Computed values

## CsK2MnF6 [I4/mmm]
PBE+U results
formation energy from the elements: -2.9 eV atom⁻¹

## RuWCN [Pmn21]
LDA results
ρ: 13.02 g/cm^3
mean NN distance: 2.038 Å
lattice constant a: 2.869 Å
cell length b: 5.672 Å
c: 4.875 Å
Ru-site bond length averaged over the 6 nearest neighbours: 2.203 Å

## Mn3AlC [Pm-3m]
PBEsol results
DOS near E_F (about ±0.2 eV): 0.726 states/eV per atom
spin polarization around the Fermi energy: -37.91 %
maximum site-projected spin moment: 1.104 Bohr magnetons
expt.: ordered moment = 1.25 μB (perovskite type, for Mn)

## RuCuAg [I4mm]
PBE results
calculated bandgap: 0.0 eV

## ordered Ge0.5Si1.5C3 [Cm], biaxial ε_∥ = +2%, (001) plane
MACE-MPA-0 (machine-learned potential) results
remark: doubtful: this method may have relaxed the cell to another structure than the given one
strain energy per atom: 4.703 meV atom⁻¹
average in-plane normal stress (+ tensile, − compressive): 3.518 GPa

## KLi3GeO4 [P-1], -1.5% biaxial strain in the (001) plane
PBEsol results
calculated smallest direct gap: 3.675 eV

## CuScO2 [P-6m2]
PW91 results
remark: doubtful: it includes the strain energy of another functional's geometry
formation energy from the elements: -2.2 eV atom⁻¹

## CuAgBrI [R3m]
PBE+D3(BJ) results
m_e*: 0.19 m_0

## YLuTa2O8 [C2], +2.4% biaxial strain in the (001) plane, other dimensions held
HSE06@PBE results
calculated smallest direct gap: 6.228 eV

## rock-salt LaAs [Fm-3m], -1% biaxial strain in the (110) plane
PBE+D4 results
strain energy per atom: 2.597 meV atom⁻¹
average in-plane normal stress (+ tensile, − compressive): -1.439 GPa

## CsRbClI [P4mm]
optB88-vdW results
isotropic shear modulus μ (Hill approximation): 5.06 GPa
isotropic Young's modulus in the Voigt–Reuss–Hill (VRH) scheme: 13.23 GPa
elastic stiffness constant C11: 22.21 GPa
elastic stiffness constant C12: 15.43 GPa
elastic stiffness constant C13: 4.01 GPa

## Heusler MnCo2Si
r²SCAN results
atomic volume: 11 Å3/atom
expt.: volume = 11.09 Å³/atom (diffraction)

## Ca2Mg4AsBi3 [Cm], +2.4% uniaxial strain along [001]
HSE06@PBE results
calculated bandgap: 0.9 eV

## ordered InP0.6As0.4 [Imm2]
PBEsol results
remark: without LO-TO splitting
highest phonon wavenumber at q = 0 (without LO–TO splitting): 328 cm^-1

## ZnY6SiN8 [Pm]
PBEsol results
m_e*: 0.38 m_0

## FeCo2Ni4Ag [Pmm2]
MACE-MPA-0 (machine-learned potential) results
atomic volume: 12 Å3/atom